Computed values

| Formula | Space group | Case | Method | Remark | Result | experiment |
|---|---|---|---|---|---|---|
| GeAl2O4 | Ama2 | - | r2SCAN+rVV10 | doubtful | mean electron effective mass 1.08 electron masses | - |
| AlPt2MgBa | I-4m2 | - | HSE06 | - | formation energy -0.91 eV per atom | - |
| Ti2Sc2O7 | C2/m | - | PBEsol | - | lowest optical phonon at the zone centre (negative if imaginary) 96.30 cm⁻¹ | - |
| SnSi3 | P-3m1 | uniaxial strain ∥ [0001]: +4.5%, transverse dimensions constant | r2SCAN | - | energy relative to the unstrained cell 25.27 meV/atom; uniaxial stress, positive in tension 7.344 GPa | - |
| AlIn3P2As2 | Amm2 | +1% uniaxial deformation along [001] | r2SCAN+D3(BJ) | - | volume 25.3 Å³ per atom | - |
| RuPt3 | Pm-3m | - | PBEsol | - | bulk modulus 304 GPa | - |
| Al3CuAs2Se2 | P-4m2 | - | HSE06 | - | formation energy -0.71 eV per atom | - |
| ThLi2GeSeS3 | Pm | - | r2SCAN | - | hole mass (harmonic mean over directions) 0.450 m_e; highest zone-centre vibration of the computed cell 317.2 cm⁻¹ | - |
| tripotassium phosphide | P6_3/mmc | - | PBEsol | - | volume 33.7 Å³ per atom | - |
| Si7C | Pmm2 | - | r2SCAN | - | lattice constant a 3.635 Å; lattice constant b 7.352 Å; lattice constant c 5.170 Å; density 2.507 g/cm³; mean distance to the nearest neighbour 2.137 Å; shortest distance from Si to its first shell of neighbours 1.936 Å | - |
| Cd3MgSeTe3 | P3m1 | +1.5% uniaxial deformation along [11-20] | HSE06 | - | calculated band gap 1.37 eV | - |
| Al2Pt3Ni5 | Pm | - | PBEsol | - | bulk modulus 224 GPa | - |
| alpha-cobalt metal | P6_3/mmc | +1.5% shear, axes [1-100] and [0001] | EAM (force field) | without LO-TO splitting | highest zone-center phonon frequency 321 cm⁻¹ | - |
| Sc2SiS | R-3m | - | TPSS | - | density of states within about 0.2 eV of the Fermi level 0.316 states/eV per atom; mean Fermi velocity 4.373 10⁵ m/s | - |
| LiKSe | P-6m2 | - | r2SCAN | - | mean electron effective mass 0.32 electron masses | - |
| TiHfZnMgN4 | P2/m | biaxial ε∥ = +2.4%, (001) plane | r2SCAN | doubtful | mean electronic relative permittivity 9.636; long-wavelength refractive index (mean over directions) 3.104 | - |
| LuCaS2 | P4/mmm | in the CaLaS2 lattice | LDA | - | calculated band gap 0.00 eV | - |
| TiIrCoAl | F-43m | at 4 GPa | r2SCAN | - | lowest optical phonon at the zone centre (negative if imaginary) 200.4 cm⁻¹ | - |
| K2NiF4-type C2S | - | +2.4% uniaxial deformation along [110] | r2SCAN | - | energy relative to the unstrained cell 5.497 meV/atom; uniaxial stress, positive in tension 6.768 GPa | - |
| Zn3HgSeTe3 | Pmm2 | +2.25% shear, axes [100] and [010] | r2SCAN | without LO-TO splitting | highest zone-center phonon frequency 191 cm⁻¹ | - |
| Cu3Pt | Pm-3m | +3% uniaxial deformation along [110] | HSE06 | - | volume 12.9 Å³ per atom | - |
| Al4N3P | Cm | - | revTPSS | - | mean electron effective mass 0.26 electron masses | - |
| MgMn2Zn4O7 | R3m | on the lattice of MgCd2Zn4O7 | PBEsol+DMFT | - | largest lasting moment of a d shell in the paramagnet 4.826 μB; largest instantaneous moment of a d shell 4.844 μB | - |
| InNbHfC | P-3m1 | - | SevenNet-l3i5 (machine-learned potential) | - | shear modulus (Hill average) 54.78 GPa; Young's modulus (Hill average) 144.2 GPa; elastic constant C11 204.5 GPa; elastic constant C12 87.34 GPa; elastic constant C13 93.99 GPa; elastic constant C33 218.6 GPa | - |
| HfZrW2V4Ge4 | I4mm | - | HSE06 | - | calculated band gap 0.00 eV | - |
| LaSrO4 | Cm | biaxial ε∥ = +1.5%, (100) plane | SOGGA | doubtful: the average over energy may be far from the value at the Fermi level itself, and can even change the other way | density of states within about 0.2 eV of the Fermi level 1.104 states/eV per atom | - |
| BaRh2AsP | I4mm | - | PET-OMAD-S (machine-learned potential) | - | shear modulus (Hill average) 42.20 GPa; Young's modulus (Hill average) 108.2 GPa; elastic constant C11 155.1 GPa; elastic constant C12 72.29 GPa; elastic constant C13 51.64 GPa; elastic constant C33 105.4 GPa | - |
| SnPb3O6 | R-3 | at 6 GPa | LDA | without LO-TO splitting | highest zone-center phonon frequency 700 cm⁻¹ | - |
| WY6O12 | R-3 | biaxial ε∥ = +1.5%, (11-20) plane | r2SCAN | - | volume 13.7 Å³ per atom | unstrained WY6O12 (R-3): volume = 13.48 Å³/atom (diffraction) |
| RbBa2O6At | R-3 | - | PET-MAD-S 1.6 (machine-learned potential) | - | volume 18.3 Å³ per atom | - |
| Ga4InP5 | I-4 | - | r2SCAN | - | hole mass (harmonic mean over directions) 0.219 m_e | - |
| Sc2TeS | R3m | biaxial ε∥ = +1%, (11-20) plane | BEEF-vdW | doubtful: the average over energy may be far from the value at the Fermi level itself, and can even change the other way | density of states within about 0.2 eV of the Fermi level 0.264 states/eV per atom | - |